Formula  Space group  Case  Theory  Remark  Work function [eV]  expt.
ThCr2Si2-type Ba-122 (100)  -  slab thickness = 11.7 Å  r2SCAN+rVV10  doubtful  3.79  BaFe2As2 (122-type iron arsenide, I4/mmm): work function = 1.8 eV ((001) face, photoemission spectroscopy)
Ge2SiC  P3m1  (11-20) surface, 5.4 Å film  PBE+D3(BJ)  -  4.97  -
Nb3S3Te2Se  -  nanosheet  DFT-PBEsol  doubtful  5.09  -
TiSi2-type titanium digermanide (010)  -  slab thickness = 10.7 Å  DFT (LDA)  -  4.82  -